Q: What does PBEsol give for ZrMoTi2Si4 (space group Pm)?
A: The B_0 is 170 GPa.

Q: What does HSE06+D3 give for HgB2C8N8 (space group P-3m1) (-3% biaxial strain in the (0001) plane)?
A: The unit cell dimension a is 7.596 Å, the cell parameter along the c axis is 6.119 Å, the theoretical density is 2.337 g cm⁻³, the ⟨d_NN⟩ is 1.257 Å, the distance from nitrogen to the closest atom in its first coordination shell is 1.148 Å and the longest N–neighbour distance in the first coordination sphere is 1.153 Å.
As measured, unstrained HgB2C8N8 (P-3m1) has a = 7.817, c = 6.017 Å.